First-principles data

1. tetragonal titanium tungsten oxide (TiWO5) (I4mm): DFT (LDA) ΔH_f -2.69 eV per atom
2. tetragonal intermetallic TiMoRu3Co3 (P-4m2): DFT-PBE (remark: doubtful: it includes the strain energy of another functional's geometry) ΔH_f -0.09 eV per atom
3. Re2S2SeTe (P3m1): DFT-PBE (remark: doubtful: it includes the strain energy of another functional's geometry) ΔH_f -0.08 eV per atom
4. hexagonal TiSiC2 (P6_3mc): PET-OMAD-S (machine-learned potential) ΔH_f -0.09 eV per atom
5. monoclinic SnSi5C2Ge4 (Pm): PET-MAD-S 1.6 (machine-learned potential) ΔH_f 0.30 eV per atom
6. tetragonal tin aluminum hafnium oxide (SnAl2HfO6) (P4/mmm): MACE-MPA-0+D3(BJ) (machine-learned potential) ΔH_f -2.70 eV per atom
7. tetragonal indium gallium aluminum nitride (In4Ga3AlN8) (P-4): PET-MAD-S 1.6 (machine-learned potential) ΔH_f -0.47 eV per atom
8. SrHfO3 (Pnma): DFT-PBEsol ΔH_f -3.51 eV per atom [experiment: formation enthalpy -1784 kJ/mol (298 K, Kubaschewski's thermochemical tables)]
9. hexagonal tungsten molybdenum nitride (WMo2N3) (P6_3/mmc): SevenNet-0 (machine-learned potential) ΔH_f -0.41 eV per atom
10. triclinic aluminum tantalum oxide (AlTaO4) (P1): SevenNet-l3i5 (machine-learned potential) ΔH_f -2.84 eV per atom
11. trigonal potassium silver chloride (K2AgCl3) (P-3m1): DFT-PBEsol ΔH_f -1.44 eV per atom
12. TiMo (R-3m): DFT-PBEsol (remark: doubtful: it includes the strain energy of another functional's geometry) ΔH_f 0.19 eV per atom
13. rhombohedral calcium iron platinum oxide (Ca7FePt2O12) (R32): PBE+U ΔH_f -2.57 eV per atom
14. trigonal chromium titanium tungsten nitride (CrTiWN3) (P3m1): PET-OMat-S (machine-learned potential) ΔH_f -0.71 eV per atom
15. orthorhombic InAl2PAs2 (Imm2): DFT-PBEsol ΔH_f -0.37 eV per atom
16. monoclinic titanium niobium silicide (Ti3NbSi8) (Cm): DFT-PBE ΔH_f -0.53 eV per atom
17. hexagonal molybdenum vanadium nitride (MoVN2) (P-6m2): PET-MAD-S 1.6 (machine-learned potential) ΔH_f -0.79 eV per atom
18. In6Sb5Bi (P-4m2): optB88-vdW ΔH_f -0.08 eV per atom
19. monoclinic intermetallic AuCu3Sn4 (P2/m): MACE-MPA-0 (machine-learned potential) ΔH_f -0.06 eV per atom
20. hexagonal KMnP3O9 (P-6c2): PBE+U ΔH_f -2.65 eV per atom
21. monoclinic gallium aluminum antimonide (GaAl2Sb3) (Cc): DFT (LDA) (remark: doubtful: it includes the strain energy of another functional's geometry) ΔH_f -0.14 eV per atom
22. cubic intermetallic LaZn (Pm-3m): SevenNet-l3i5 (machine-learned potential) ΔH_f -0.33 eV per atom [experiment: formation enthalpy -59.99 kJ/mol (powder, 298 K, solution calorimetry in liquid tin)]
23. trigonal zirconium selenide (ZrSe2) (P-3m1): MACE-MPA-0 (machine-learned potential) (remark: doubtful: it includes the strain energy of another functional's geometry) ΔH_f -1.31 eV per atom
24. orthorhombic iron gold silicide (FeAuSi2) (Pmn2_1): PET-OMat-S (machine-learned potential) ΔH_f -0.08 eV per atom
25. monoclinic intermetallic Ag2CuAl (Cm), Cm-ordered, unlike-pair fraction 50%: DFT-PBEsol ΔH_f -0.06 eV per atom
26. trigonal tungsten molybdenum rhenium sulfide (WMo2ReS8) (P3m1): DFT-PBE (remark: doubtful: it includes the strain energy of another functional's geometry) ΔH_f -0.72 eV per atom
27. monoclinic Ga4P3As (Cm): SevenNet-0 (machine-learned potential) ΔH_f -0.41 eV per atom
28. theta-Al2O3: DFT-PBE ΔH_f -3.01 eV per atom [experiment: Al2O3 (α, R-3c): formation enthalpy -1675.7 kJ/mol]
29. monoclinic In6N5P (Cm): SevenNet-0 (machine-learned potential) ΔH_f 0.11 eV per atom
30. monoclinic WMoS2Se2 (Pm): optB88-vdW (remark: doubtful: it includes the strain energy of another functional's geometry) ΔH_f -0.81 eV per atom
31. tetragonal titanium niobium nitride (TiNbN2) (P4/mmm): DFT-PBE (remark: doubtful: it includes the strain energy of another functional's geometry) ΔH_f -1.34 eV per atom
32. orthorhombic niobium manganese boride (NbMnB2) (Amm2): DFT (r2SCAN) (remark: doubtful: it includes the strain energy of another functional's geometry) ΔH_f -0.56 eV per atom